When the (1 0 0) surface plane of Hf2AlSi2 in Immm, No. 71 (film thickness 7.7 Å) is calculated with DFT-LDA, the computed VBM–CBM gap is 0.0 eV.
In experiments on bulk BeGeN2 (Pmc21), the band gap is 4.9 eV (powder, diffuse reflectance). When the (1 1 0) surface plane of chalcopyrite BeGeN2 (film thickness 8.9 Å) is calculated with HSE, the computed VBM–CBM gap is 3.4 eV.
We ran HISS on the (0 0 1) surface plane of HfCoSi in Pnma, No. 62 (film thickness 10.5 Å) and found that its computed VBM–CBM gap is 0.0 eV.
We ran HSE on the (10-10) surface plane of Sc2Pd3Al in P-3m1, No. 164 (film thickness 7.8 Å) and found that its computed VBM–CBM gap is 0.0 eV.